Computed values

[r²SCAN] trigonal MoZn2Al5 (#143): E_f = -0.16 eV per atom
[r²SCAN] Ti3Mo2GeC4 (P63/mmc): bulk modulus B = 246 GPa
[HSE06+D3] orthorhombic Sb2O3 (#62): average volume per atom = 16.6 Å3/atom [lab value: Sb2O3 (Fd-3m): volume = 17.17 Å³/atom (diffraction)]
[r²SCAN] orthorhombic BaLu2O4(001) surface (#62): surface energy σ = 1.00 J/m^2
[r2SCAN, against HSE06's band edges] orthorhombic Li2ZrO3 (#63), V_O center: deepest defect transition level, from the nearer of the VBM and CBM = 0.80 eV
[r2SCANh] inverse spinel CdIn2S4 (#74): calculated electronic band gap = 1.35 eV [lab value: CdIn2S4 (spinel, Fd-3m): band gap = 2.2 eV (298 K, indirect)]
[Slack's formula on r2SCAN's elastic constants] monoclinic ordered In0.8Al0.2N (#8): Slack-model lattice thermal conductivity κL at 300 K = 3.5 W/mK
[r²SCAN] cubic Mn6SnO8 (#225): calculated minimum vertical gap between the valence and conduction bands = 1.69 eV
[r²SCAN] trigonal LiNi16Si24Te8 (#164): E_f = -0.32 eV per atom
[the study of adsorption in HSE06+D4 (starting from r2SCAN+rVV10's structures)] trigonal Zn23TiSe24(11-20) surface (#156): E_ads of CH3 (HSE06+D4) = -0.03 eV
[GW (G0W0@r2SCAN)] monoclinic BiO2 (#15), start: r²SCAN: calculated electronic band gap = 2.53 eV [lab value: optical gap = 2.0 eV (at an unstated temperature)]
[r²SCAN] triclinic LiGdMg6Ga8Al8O32 (#1): elastic shear modulus = 107 GPa, Young's modulus = 271 GPa
[an optimally tuned hybrid (PBE-based)] K2MgP2S6 (P21/c): calculated energy difference ΔEg between the smallest direct and fundamental band gaps using the optimally tuned (OT) hybrid = 0.13 eV, tuned short-range Hartree–Fock exchange fraction = 34.2 %, spread of the Wannier function used for tuning = 2.04 Å²
[r²SCAN] orthorhombic ordered ZnBeSe1.5S0.5 (#31): density ρ = 4.55 g/cm3, cohesive energy = 3.56 eV per atom
[r2SCAN+rVV10] trigonal CsY5Ni4Bi4Te2 (#164): ⟨γ⟩_Wulff = 0.75 J/m^2, area fraction of the dominant facet family in the Wulff shape = 51 %, flatness of the Wulff construction = 2.18, elongation ratio of the Wulff shape = 1, equilibrium morphology sphericity = 0.81, formation energy of a 5 nm nanoparticle = -0.782 eV per atom
[r2SCAN+U] triclinic Ba4Ni4SiO3(PO4)(P2O7)3 (#1) (remark: the magnetic order is undecided): net magnetization = 0.11 μB/atom
[r²SCAN] Sc2Pt (Pnma): net magnetization = 0.00 μB/atom
[r²SCAN] Zr3Pt2CuInSn2 (Imm2), (101) surface: surface energy σ = 1.65 J/m^2
[r²SCAN] cubic LiScPt2(221) surface (#225): surface energy σ = 1.42 J/m^2
[r2SCAN+rVV10] rhombohedral U3(BO3)2Cl12 (#148): net magnetization = 0.00 μB/atom
[r²SCAN] tetragonal Tc5Ge3 (#140): ⟨γ⟩_Wulff = 1.43 J/m^2, area fraction of the dominant facet family in the Wulff shape = 37 %, flatness of the Wulff construction = 1.02, elongation ratio of the Wulff shape = 1, equilibrium morphology sphericity = 0.95, formation energy of a 5 nm nanoparticle = 0.127 eV per atom
[r2SCAN+D4] trigonal CdGe2I2Br4 (#164): calculated minimum vertical gap between the valence and conduction bands = 2.63 eV
[a learned potential, on slabs that it relaxed and DFT didn't] trigonal NaLi17Cu9Sn9 (#156): area-weighted surface energy of the Wulff shape (MLIP-relaxed slabs, no DFT relaxation) = 0.57 J/m^2, percentage area of the dominant form in the equilibrium habit, from slabs optimised with a machine-learned interatomic potential and not DFT = 53 %, equilibrium morphology flatness from MLFF-optimised slabs without DFT re-optimisation = 2.19, equilibrium crystal shape (ECS) elongation from MLFF-relaxed slabs without DFT relaxation = 1, equilibrium morphology sphericity (slabs optimised by ML potential, not by DFT) = 0.79
[r²SCAN] trigonal YCuSe2(01-13) surface (#156): surface energy σ = 0.46 J/m^2